DFT results

- Na2ZnHfO4 (C2/m): SevenNet-l3i5+D3(BJ) (machine-learned potential) Hill-averaged shear modulus GH 55.63 GPa, Hill-averaged Young's modulus 143.2 GPa, isotropic Poisson ratio (VRH) 0.287, isotropic aggregate VP 5.410 km/s, polycrystalline transverse sound velocity 2.959 km/s, Debye temperature (elastic) 434.4 K
- HfCoSi (F-43m): SevenNet-l3i5 (machine-learned potential) Hill-averaged shear modulus GH 52.79 GPa, Hill-averaged Young's modulus 139.7 GPa, elastic tensor component C11 208.7 GPa, elastic tensor component C12 93.29 GPa, elastic tensor component C44 49.75 GPa
- In3PBi2 (P3m1): PBEsol Hill-averaged shear modulus GH 15.86 GPa, Hill-averaged Young's modulus 42.20 GPa, elastic tensor component C11 63.94 GPa, elastic tensor component C12 31.65 GPa, elastic tensor component C13 27.11 GPa, elastic tensor component C33 74.09 GPa
- GaAlPSb (Pmm2), lattice fixed to that of GaAlAsSb: PBEsol Hill-averaged shear modulus GH 35.49 GPa, Hill-averaged Young's modulus 86.09 GPa, isotropic Poisson ratio (VRH) 0.213, isotropic aggregate VP 4.924 km/s, polycrystalline transverse sound velocity 2.974 km/s, Debye temperature (elastic) 331.3 K
- wurtzite SiGe: GFN1-xTB (tight binding) Hill-averaged shear modulus GH 37.99 GPa, Hill-averaged Young's modulus 97.62 GPa, relative energy vs. the P3m1 polymorph 7.06 meV per atom, isotropic Poisson ratio (VRH) 0.285, calculated Vickers hardness (empirical relation) 5.736 GPa
- ZnSiN2 (zinc silicon nitride) (P3m1): PET-MAD-S 1.6 (machine-learned potential) Hill-averaged shear modulus GH 103.9 GPa, Hill-averaged Young's modulus 262.3 GPa, relative energy vs. the Pna21 polymorph 320.3 meV per atom, isotropic Poisson ratio (VRH) 0.263, isotropic aggregate VP 8.172 km/s, polycrystalline transverse sound velocity 4.636 km/s
- Li2VNbO6 (R-3): PBEsol Hill-averaged shear modulus GH 103.3 GPa, Hill-averaged Young's modulus 252.0 GPa, elastic tensor component C11 288.2 GPa, elastic tensor component C12 58.19 GPa, elastic tensor component C13 91.59 GPa
- h-scandium nitride (P63/mmc): r²SCAN Hill-averaged shear modulus GH 75.14 GPa, Hill-averaged Young's modulus 196.8 GPa, isotropic Poisson ratio (VRH) 0.309
- ScGaO3 (R32): SevenNet-l3i5 (machine-learned potential) Hill-averaged shear modulus GH 74.54 GPa, Hill-averaged Young's modulus 196.7 GPa, elastic tensor component C11 310.8 GPa, elastic tensor component C12 148.5 GPa, elastic tensor component C13 116.4 GPa, elastic tensor component C33 261.3 GPa
- cubic perovskite sodium niobate: PBE Hill-averaged shear modulus GH 103.8 GPa, Hill-averaged Young's modulus 261.7 GPa, relative energy vs. the R-3 polymorph 33.77 meV per atom, isotropic Poisson ratio (VRH) 0.260, isotropic aggregate VP 8.594 km/s
- Ag2TaNbO6 (R3): MACE-MPA-0 (machine-learned potential) Hill-averaged shear modulus GH 39.19 GPa, Hill-averaged Young's modulus 106.3 GPa, elastic tensor component C11 202.1 GPa, elastic tensor component C12 103.3 GPa, elastic tensor component C13 82.73 GPa, elastic tensor component C33 176.9 GPa
- K5Sr2As3 (I4/mmm): MACE-MPA-0 (machine-learned potential) Hill-averaged shear modulus GH 10.59 GPa, Hill-averaged Young's modulus 26.59 GPa, elastic tensor component C11 32.38 GPa, elastic tensor component C12 17.18 GPa, elastic tensor component C13 9.11 GPa, elastic tensor component C33 29.31 GPa
- PbSnO3 (lead metastannate) (Pm-3m), lattice fixed to that of BaSnO3: LAK Hill-averaged shear modulus GH 80.33 GPa, Hill-averaged Young's modulus 200.6 GPa, elastic tensor component C11 232.3 GPa, elastic tensor component C12 83.41 GPa, elastic tensor component C44 84.49 GPa
- Zn2SeTe (R3m): PBE Hill-averaged shear modulus GH 24.24 GPa, Hill-averaged Young's modulus 62.35 GPa, elastic tensor component C11 85.51 GPa, elastic tensor component C12 31.76 GPa, elastic tensor component C13 27.36 GPa
- PbAs2Se2Te2 (R-3m): rVV10 Hill-averaged shear modulus GH 23.93 GPa, Hill-averaged Young's modulus 59.91 GPa, elastic tensor component C11 87.32 GPa, elastic tensor component C12 21.70 GPa, elastic tensor component C13 27.23 GPa
- Co2PtPd3Ni6 (Pmm2): EAM (force field) Hill-averaged shear modulus GH 56.66 GPa, Hill-averaged Young's modulus 153.6 GPa, isotropic Poisson ratio (VRH) 0.355, isotropic aggregate VP 4.777 km/s, polycrystalline transverse sound velocity 2.262 km/s, Debye temperature (elastic) 328.2 K
- Sb (Pm-3m), started as Pm-3m: PET-MAD-S 1.6 (machine-learned potential) Hill-averaged shear modulus GH 25.87 GPa, Hill-averaged Young's modulus 66.71 GPa, elastic tensor component C11 128.0 GPa, elastic tensor component C12 15.06 GPa, elastic tensor component C44 14.41 GPa, isotropic Poisson ratio (VRH) 0.289 [expt.: Sb (R-3m): shear modulus 19.61 GPa (polycrystal, 298 K), Young's modulus 78 GPa (293 K), Poisson's ratio 0.33 (293 K)]
- Pt2PdNiSi4 (Pm): MACE-MPA-0 (machine-learned potential) Hill-averaged shear modulus GH 70.96 GPa, Hill-averaged Young's modulus 187.1 GPa
- CdZn2SeTe2 (P3m1): PBEsol Hill-averaged shear modulus GH 19.74 GPa, Hill-averaged Young's modulus 52.27 GPa, elastic tensor component C11 77.52 GPa, elastic tensor component C12 34.06 GPa, elastic tensor component C13 32.34 GPa, elastic tensor component C33 93.04 GPa
- galena (PbS) (Fm-3m): MS2 Hill-averaged shear modulus GH 32.02 GPa, Hill-averaged Young's modulus 81.43 GPa, elastic tensor component C11 144.7 GPa, elastic tensor component C12 16.77 GPa, elastic tensor component C44 19.36 GPa, isotropic Poisson ratio (VRH) 0.272 [expt.: shear modulus 33 GPa (cubic, polycrystal, 293 K, isotropic average from single-crystal data), Young's modulus 68.95 GPa (polycrystal, PECS sintered, resonant ultrasound spectroscopy), C11 127 GPa (galena, single crystal, 298 K), C12 28.9 GPa (galena, 298 K), C44 25 GPa (single crystal), Poisson's ratio 0.28 (300 K, ultrasonic pulse-echo)]
- Sn7Ge (Cm): MACE-MPA-0 (machine-learned potential) Hill-averaged shear modulus GH 15.85 GPa, Hill-averaged Young's modulus 41.97 GPa, isotropic Poisson ratio (VRH) 0.324, calculated Vickers hardness (empirical relation) 2.394 GPa, isotropic aggregate VP 3.317 km/s, polycrystalline transverse sound velocity 1.694 km/s
- In4P3Sb (Amm2): LDA Hill-averaged shear modulus GH 29.22 GPa, Hill-averaged Young's modulus 75.91 GPa, isotropic Poisson ratio (VRH) 0.299, calculated Vickers hardness (empirical relation) 4.412 GPa, isotropic aggregate VP 4.444 km/s, polycrystalline transverse sound velocity 2.380 km/s
- TiMoCo2Si2 (P21/m): PET-OMat-S (machine-learned potential) Hill-averaged shear modulus GH 110.5 GPa, Hill-averaged Young's modulus 281.2 GPa
- ScBi2BO6 (R3): PET-OMat-S (machine-learned potential) Hill-averaged shear modulus GH 29.91 GPa, Hill-averaged Young's modulus 78.30 GPa, elastic tensor component C11 177.5 GPa, elastic tensor component C12 90.19 GPa, elastic tensor component C13 33.94 GPa, elastic tensor component C33 60.74 GPa
- NiCuAl2 (R3m): PET-OMat-S (machine-learned potential) Hill-averaged shear modulus GH 44.74 GPa, Hill-averaged Young's modulus 119.2 GPa, elastic tensor component C11 163.2 GPa, elastic tensor component C12 96.06 GPa, elastic tensor component C13 77.17 GPa, elastic tensor component C33 250.0 GPa
- Mn6TaPtN2 (P4/mmm): PET-OMat-S (machine-learned potential) Hill-averaged shear modulus GH 87.24 GPa, Hill-averaged Young's modulus 214.7 GPa, elastic tensor component C11 265.9 GPa, elastic tensor component C12 76.34 GPa, elastic tensor component C13 67.86 GPa, elastic tensor component C33 240.1 GPa
- α-aluminum: EAM (force field) Hill-averaged shear modulus GH 25.66 GPa, Hill-averaged Young's modulus 69.08 GPa, elastic tensor component C11 104.6 GPa, elastic tensor component C12 59.97 GPa, elastic tensor component C44 28.16 GPa [expt.: shear modulus 25 GPa (fcc, 298 K), Young's modulus 72 GPa (fcc, 293 K), C11 108 GPa (fcc, single crystal, 298 K), C12 61 GPa (fcc, single crystal, 298 K), C44 28 GPa (fcc, single crystal, 300 K, literature measurements)]
- WReO6 (P4/mmm): PET-MAD-S 1.6 (machine-learned potential) Hill-averaged shear modulus GH 126.0 GPa, Hill-averaged Young's modulus 321.5 GPa, isotropic Poisson ratio (VRH) 0.276, isotropic aggregate VP 7.516 km/s, polycrystalline transverse sound velocity 4.178 km/s, Debye temperature (elastic) 583.1 K
- NbTaMo2 (Fm-3m): PET-MAD-S 1.6 (machine-learned potential) Hill-averaged shear modulus GH 73.48 GPa, Hill-averaged Young's modulus 191.2 GPa, elastic tensor component C11 275.1 GPa, elastic tensor component C12 102.8 GPa, elastic tensor component C44 66.08 GPa, isotropic Poisson ratio (VRH) 0.301
- SrCdSn2O6 (R3): MACE-MPA-0 (machine-learned potential) Hill-averaged shear modulus GH 44.70 GPa, Hill-averaged Young's modulus 118.8 GPa, elastic tensor component C11 215.7 GPa, elastic tensor component C12 106.7 GPa, elastic tensor component C13 66.03 GPa, elastic tensor component C33 155.6 GPa
- AlGaN2 (P4/mmm): PET-OMat-S (machine-learned potential) Hill-averaged shear modulus GH 161.2 GPa, Hill-averaged Young's modulus 385.9 GPa, elastic tensor component C11 480.1 GPa, elastic tensor component C12 9.13 GPa, elastic tensor component C13 149.3 GPa, elastic tensor component C33 336.9 GPa
- BaSrHfTiO6 (P4/nmm): PBEsol Hill-averaged shear modulus GH 109.4 GPa, Hill-averaged Young's modulus 271.3 GPa, elastic tensor component C11 314.6 GPa, elastic tensor component C12 116.0 GPa, elastic tensor component C13 89.59 GPa